Formula; Space group; Method; Remark; Formation energy from the elements [eV per atom]; experimental value
NbNi3; P21/m; GGA-PBEsol; -; -0.33; NbNi3 (Pmmn): formation enthalpy = -130 kJ/mol (give or take 0.049, by calorimetry)
rock-salt stannous telluride; -; r²SCAN; -; -0.26; formation enthalpy = -14.5 kcal/mol (298 K)
LiSc2NbO6; P21/c; r2SCAN+D3(BJ); -; -3.31; -
TiCo3CuAl; Amm2; r²SCAN; -; -0.24; -
Ba4N2HCl; R-3m; GGA-PBEsol; doubtful: two programs disagree under PBEsol; -1.03; -
K2ScAlF4Cl4; I4/mmm; PET-MAD-S 1.6 (machine-learned potential); -; -3.06; -
ScGeNO2; I212121; HSE; -; -1.84; -
NaLi2CrO4; I-42m; GGA-PBEsol; -; -2.03; -
CuScS2; I-42d; PET-OMAD-S (machine-learned potential); -; -1.18; -
CsTlIn2Cl4; P2/m; PET-OMat-S (machine-learned potential); -; -1.29; -
Ag2MgSnSTe3; Cc; WC; doubtful: it includes the strain energy of another functional's geometry; -0.27; -
TaMoNiAl; F-43m; RPA@r2SCAN; -; -0.14; -
HfCr3Al2C2; P3m1; GGA-PBEsol; -; -0.28; -
AuCu2In2; I4mm; optB88-vdW; doubtful: it includes the strain energy of another functional's geometry; 0.06; -
Au5FCl4; I4/mmm; r²SCAN; -; -0.08; -
Ti5Zr; Amm2; PET-OMat-S (machine-learned potential); -; 0.03; -